crystal	symmetry	system	method	remark	result	expt.
Cs2SnCl3Br	I4mm	-	r2SCAN	-	atomic volume 39.1 Å³ per atom	-
monoclinic Al2 Ge2 O7	C2/m, #12	pressurized to 9 GPa	HSE06	doubtful	direction-averaged hole mass mh (harmonic mean) 1.625 mₑ	-
rhombohedral Al1 B1 Mn1 O6 Sn1	R3, #146	fixed HgAlBSnO6 cell	r2SCAN	doubtful: a control may not isolate what it is meant to, or may not be quite as described	electron effective mass 0.40 mₑ	-
orthorhombic As1 Cs4 Hg2 Sb1	Amm2, #38	-	PBEsol	-	ΔHf -0.31 eV/atom	-
CaTiF6	Fm-3m	+2% biaxial strain in the (001) plane	r²SCANh	-	computed smallest direct gap 6.422 eV	-
cubic V (vanadium)	Im-3m, #229	+0.75% uniaxial deformation along [111]	HISS	-	N(E) within ~0.2 eV of EF 1.258 states/eV per atom; ⟨vF⟩ 5.365 10⁵ m/s; strain energy -0.768 meV per atom; uniaxial stress (tension positive) -2.534 GPa	-
VCrFe4Pt18	I4/mmm	-2.4% biaxial strain in the (001) plane	PBEsol	not the ground state	out-of-plane strain ε⊥ for the (001) orientation 2.680 %	-
monoclinic Mo3 Ru1	P2_1/m, #11	-	rSCAN	doubtful: it includes the strain energy of another functional's geometry	ΔHf 0.24 eV/atom	-
tetragonal Au4 Cu3 Hg1	I4/mmm, #139	fixed Au4Cu3Zn cell	LDA	-	computed bandgap 0.00 eV	-
tetragonal Se5 Sn4	I4/m, #87	-	MACE-MPA-0 (machine-learned potential)	-	atomic volume 27.9 Å³ per atom	-
orthorhombic Bi3 Pd8 Sb1 Sr4	Fmm2, #42	-	PBEsol	-	atomic volume 23.5 Å³ per atom	-
Mo2Al3	I4/mmm	at 3 GPa	HSE06	-	atomic volume 14.9 Å³ per atom	-
rhombohedral Au1 F6 Sb1	R-3, #148	-	TM	-	computed bandgap 0.35 eV	-
tetragonal Au4 Zn1	I4/mmm, #139	-	r2SCAN	-	theoretical density 16.87 g/cm³; mean nearest-neighbor separation 2.780 Å; cell length a 2.984 Å; c lattice constant 18.87 Å; average of the 12 shortest interatomic distances from the Zn site 2.798 Å	-
alpha-arsenic	-	pressurized to 1 GPa	rVV10	-	atomic volume 23.1 Å³ per atom	As (R-3m) at ambient pressure: volume = 21.52 Å³/atom (299 K, diffraction)
ScAl3S4F4	P3m1	on the lattice of Al3GaS4F4	rVV10	-	incompressibility 40 GPa	-
tetragonal B1 C1 Co2 Rh2 Y4	I4/mmm, #139	-1% uniaxial deformation along [001]	PBEsol	-	cell length a 6.940 Å; c lattice constant 7.123 Å; theoretical density 6.798 g/cm³; mean nearest-neighbor separation 2.283 Å; shortest center-to-vertex distance in the Co coordination polyhedron 1.756 Å; longest center-to-vertex distance in the Co coordination polyhedron 1.805 Å	-
Ti3Ir2NiPb2Si	Amm2	-	LDA	-	N(E) within ~0.2 eV of EF 0.719 states/eV per atom	-
orthorhombic Ge1 Hf2 O8 Sn1	Cmmm, #65	-	r2SCAN	-	theoretical density 8.086 g/cm³; mean nearest-neighbor separation 1.974 Å; cell length a 6.636 Å; lattice constant b 6.700 Å; c lattice constant 6.247 Å; average of the 6 shortest interatomic distances from the Sn site 2.073 Å	-
monoclinic C6 N6 S3	P2_1/m, #11	-	rVV10	-	atomic volume 16.2 Å³ per atom	C6 N6 S3 (Pbca): volume = 18.88 Å³/atom (diffraction)
triclinic C28H30O2S2	P-1, #2	pressurized to 1.5 GPa	HSE06+D3(BJ)	-	computed smallest direct gap 1.476 eV; direction-averaged hole mass mh (harmonic mean) 1.771 mₑ	-
triclinic Al5 As1 Ga1 N5	P1, #1	under biaxial strain of +2.4% in the (001) plane	PBEsol+D3	-	computed smallest direct gap 0.756 eV	-
monoclinic Ga9 Mn3 Y1	C2/m, #12	-	SevenNet-0 (machine-learned potential)	-	polycrystalline shear modulus in the Voigt-Reuss-Hill approximation 16.29 GPa; VRH Young's modulus 45.97 GPa; Poisson's ratio (Voigt–Reuss–Hill average) 0.411; longitudinal acoustic velocity (polycrystalline average) 3.910 km/s; S-wave velocity of the polycrystalline material 1.520 km/s; θD from the mean sound velocity 203.7 K	-
TeI4	I41/amd	+2.25% uniaxial strain along [001]	rev-vdW-DF2	-	direction-averaged hole mass mh (harmonic mean) 1.401 mₑ; strain energy 0.983 meV per atom; uniaxial stress (tension positive) 0.352 GPa	-